Calculated properties

| formula | space group | case | theory | calculated band gap [eV] | measured |
|---|---|---|---|---|---|
| Ba2PtH6(110) surface | Cmce | t_film = 10.9 Å | AM05 | 2.09 | - |
| AgBiBa6N2 | P-6m2 | - | HSE06 | 0.00 | - |
| HfSiC2 | R3m | (11-20) surface, 9.8 Å film | HSE06@PBE | 1.50 | - |
| InGaO3 II(10-10) surface | - | t_film = 11.5 Å | PBE | 1.07 | bulk InGaO3 (β-Ga2O3 type, C2/m): band gap 3.3 eV (approximate) |
| rock-salt NaBr | Fm-3m | (110) surface, 10.6 Å film | HSE06 | 4.72 | bulk NaBr (NaCl structure, Fm-3m): band gap 7.5 eV |
| Ba2ScTaS6(11-20) surface | R-3 | t_film = 14.1 Å | HSE06 | 1.71 | - |
| CsRbSnBr4Cl2 | I-4m2 | - | TPSS | 1.77 | - |
| MgZnO2 | Cmmm | (100) surface, 7.8 Å film | r2SCAN | 0.00 | MgZnO2 (alloy, P63mc): band gap 4.5 eV (film) |
| ordered Zr0.25Hf0.25Ti0.5O2 | C222 | - | LDA+U | 2.48 | - |
| VNbSe4 | P2/m | sheet, 1 layer | PBE+D3(BJ) | 0.00 | - |
| ordered Sn0.5Ge0.5SeS | P2/m | - | PBE+D3(BJ) | 0.26 | - |
| ordered HfS1.5Se0.5 | - | nanosheet | HSE06 | 1.82 | - |
| cotunnite-type thorium disulphide | - | - | HSE03 | 1.42 | - |
| MoSSe | P3m1 | nanosheet, 5-layer stack | rVV10 | 0.00 | MoSSe (P3m1): optical gap 1.78 eV (film, 1 layer, 0 K, photoluminescence of the neutral exciton) |
| ordered CdSe0.2Te0.8 | R3m | - | PBEsol | 0.20 | CdSe0.2Te0.8 (alloy, F-43m): band gap 1.43 eV (photoluminescence) |
| SnWO5 | Pmc21 | - | SCAN | 0.99 | - |